Calculated properties

Within PET-OMat-S (machine-learned potential), RhCu3 (space group Cmme) is found to have a volume of 12.7 Å³ per atom.
La3Sc2As5 (space group C2/m) (at 6 GPa) was studied in PET-OMAD-S (machine-learned potential), where its volume equals 23.4 Å³ per atom.
CdMg2O4Zn (space group P4/mmm) (-2% biaxial strain in the (110) plane) was studied in MACE-MPA-0 (machine-learned potential), where its volume equals 10.8 Å³ per atom.
Within MACE-MPA-0 (machine-learned potential), Al2Bi3In2P (space group Pmm2) is found to have a volume of 32.3 Å³ per atom.
Within PBE+D3(BJ), 3R-MoS2 is found to have a volume of 17.2 Å³ per atom. As measured, it has a volume of 17.61 Å³/atom (diffraction).
Within PET-OMat-S (machine-learned potential), Ta3AlC2 (space group P63/mmc) (-1.2% biaxial strain in the (10-10) plane) is found to have a volume of 13.2 Å³ per atom. In experiments on unstrained Ta3AlC2 (P63/mmc), the volume is 13.32 Å³/atom (293 K, diffraction).
Within DFT (PBE), LiO6RbTa2 (space group Pmm2) is found to have a volume of 13.0 Å³ per atom.
MoN3W2 (space group P-6m2) (-3% uniaxial strain along [1-100]) was studied in DFT (PBEsol), where its volume equals 9.9 Å³ per atom.
Within PET-OMAD-S (machine-learned potential), Ga5AlSb6 (space group P3m1) is found to have a volume of 28.6 Å³ per atom.
Within DFT (PBE), SSe5Zn6 (space group Cm) is found to have a volume of 23.0 Å³ per atom.
AlIn2P3 (space group I-4m2) was studied in PET-OMat-S (machine-learned potential), where its volume equals 24.4 Å³ per atom.
NbO8ScSi2 (space group I-4m2) (+2.4% biaxial strain in the (001) plane) was studied in DFT (PBE), where its volume equals 11.0 Å³ per atom.
Ti3P-type SiTa3 was studied in DFT (r2SCAN), where its volume equals 16.8 Å³ per atom.
C3NbTaTi (space group I4mm) (-0.8% biaxial strain in the (001) plane) was studied in CHGNet 0.3.0 (machine-learned potential), where its volume equals 10.9 Å³ per atom.
Within DFT (PBE), Si4Sn (space group Cm) is found to have a volume of 23.1 Å³ per atom.
Within MACE-MPA-0 (machine-learned potential), C2CuO6Tl (space group R-3) is found to have a volume of 11.5 Å³ per atom.
Within DFT (PBEsol), HfSe6Zr2 (space group P-3m1) is found to have a volume of 22.6 Å³ per atom.
Cu9EuMg2 (space group P6_3/mmc) was studied in PBE+U, where its volume equals 15.3 Å³ per atom.
Within MACE-MPA-0 (machine-learned potential), CrF6K2Tl (space group Fm-3m) is found to have a volume of 19.1 Å³ per atom.
CaO6PbSnZr (space group F-43m) was studied in SevenNet-0 (machine-learned potential), where its volume equals 14.2 Å³ per atom.
AlInO3 (space group R-3c) was studied in DFT (PBE), where its volume equals 10.3 Å³ per atom.
Within DFT (PBE), In2LiY2Zn (space group P-6m2) is found to have a volume of 23.4 Å³ per atom.
B2 RuV (space group Pm-3m) (+2% biaxial strain in the (001) plane) was studied in SevenNet-l3i5 (machine-learned potential), where its volume equals 13.9 Å³ per atom. Experimentally, unstrained RuV (Pm-3m) has a volume of 13.50 Å³/atom (diffraction).
GeSi6 (space group R3m) was studied in GFN1-xTB (tight binding), where its volume equals 22.3 Å³ per atom.
BaO6SrTi2 (space group Amm2) (+2% biaxial strain in the (001) plane) was studied in PET-OMAD-S+D3(BJ) (machine-learned potential), where its volume equals 12.3 Å³ per atom.
O8Si2SnTi (space group Pmmm) was studied in RPBE, where its volume equals 10.2 Å³ per atom.
Within PET-OMat-S (machine-learned potential), Ir3Ni3TiW (space group Pmm2) is found to have a volume of 13.4 Å³ per atom.
Within DFT (PBEsol), CuMn2Ni (space group R3m) is found to have a volume of 10.6 Å³ per atom.
Within DFT (PBEsol), Si6VW2 (space group C2/m) is found to have a volume of 13.1 Å³ per atom.
Within PET-MAD-S 1.6 (machine-learned potential), B20 CoSi (space group P2_13) (at 8 GPa) is found to have a volume of 10.1 Å³ per atom.
FeGeSn (space group Ima2) (spins alternating (110) planes) was studied in DFT (PBEsol), where its volume equals 16.1 Å³ per atom.
Al2Ge2InO8Sc (space group Pm) (at 3 GPa) was studied in PET-OMat-S (machine-learned potential), where its volume equals 11.8 Å³ per atom.